Compound; Symmetry; Case; Functional; Remark; Volume [Å³/atom]; experimental value
rhombohedral Nb₂Os₃Sn₂; #160; -; PBEsol; -; 17.6; -
orthorhombic SrCu₂O₃; #65; at p = 15 GPa; PBEsol; -; 11.4; -
tetragonal K₂MgGeS₄; #121; -; r²SCAN+rVV10; -; 23.3; -
tetragonal CoPb₂; #140; -; SevenNet-0 (machine-learned potential); -; 21.5; -
triclinic AgCuIn₂Se₂S₂; #1; -; PBEsol; -; 23.9; -
rhombohedral SnS₂; #166; +4.5% [1-100] uniaxial strain; r²SCAN+D3(BJ); -; 23.5; -
monoclinic In₆Al₂N₅As₃; #8; -; PET-OMat-S (machine-learned potential); -; 18.5; -
Sr2CoZnO2Se2; P3m1; -; PBEsol; not the ground state; 19.6; -
zinc-blende MgSe; -; +2.25% biaxial strain parallel to (111); PBEsol+D3(BJ); -; 25.9; -
trigonal BeZn₂Te₃; #156; at p = 1.5 GPa; HSEsol; -; 25.3; -
tetragonal CaCo₂SiGe; #107; -; HSE06; -; 15.2; -
tetragonal KLiO; #139; -; r²SCAN+rVV10; -; 19.4; -
rhombohedral SrPt₂Al; #166; -; optB88-vdW; -; 22.2; -
tetragonal Rb₃O₄F; #139; -; r2SCAN; -; 20.2; -
ZrNbW2C2; Pm; -; r²SCAN+rVV10; -; 13.7; -
tetragonal ZnTe; #136; -; r²SCAN+D3(BJ); -; 29.5; ZnTe (F-43m): volume = 28.08 Å³/atom (diffraction)
orthorhombic RuAl₇; #47; -; HSE12s; -; 15.2; -
monoclinic BaSr₂Ca₂O₅; #12; -; PBEsol; -; 16.2; -
Mg4La2Zn3Hg; Amm2; -; PBEsol; -; 22.9; -
tetragonal Hf₂Si; #140; -; r2SCAN; -; 18.5; -
PdCuZn; I4mm; -; HSE06; doubtful: it relaxed to a cell whose proportions differ from the given one's by over 8%; 13.6; -
trigonal MgLaAgP₂; #156; -; PET-OMAD-S (machine-learned potential); -; 21.3; -
2H-NbS₂; -; +2.4% biaxial strain parallel to (0001); HSE06+D3(BJ); -; 18.4; -
rhombohedral Ge₇S₅SeTe; #160; -; r2SCAN; doubtful: it relaxed to a cell whose proportions differ from the given one's by over 8%; 22.6; -
rhombohedral InAl₄As₂P₃; #160; -; LDA; -; 21.9; -
TaVN2; Pmn21; -; PET-MAD-S 1.6 (machine-learned potential); -; 11.7; -
tetragonal Y₂ScZn; #99; -; r²SCAN+SOC; -; 26.0; -
trigonal GaBP₂; #156; +3% biaxial strain parallel to (0001); r2SCAN; -; 16.6; -
cubic MnZrF₆; -; -1% biaxial strain parallel to (001); r²SCAN+rVV10; -; 17.0; -
cubic HfTiMoCu; #216; -; PBEsol; -; 15.8; -
orthorhombic CoPdSi₂; #26; -; r²SCAN+rVV10; -; 12.9; -
RbSrCO3F; P-6m2; -1% biaxial strain in the (10-10) plane; PET-OMAD-S (machine-learned potential); -; 16.2; unstrained RbSrCO3F (P-6m2): volume = 16.65 Å³/atom (293 K, diffraction)